We ran GGA-PBEsol on V₂Ta₄C₃N₃ (P3m1) and found that its lowest zone-center optical phonon frequency (negative if imaginary) is 62.10 cm-1.

Measurements on GdVO4 (I41/amd) find a volume of 13.63 Å³/atom (diffraction). When gadolinium vanadate (I4₁/amd) is calculated with r²SCAN, the volume per atom is 13.8 Å3/atom.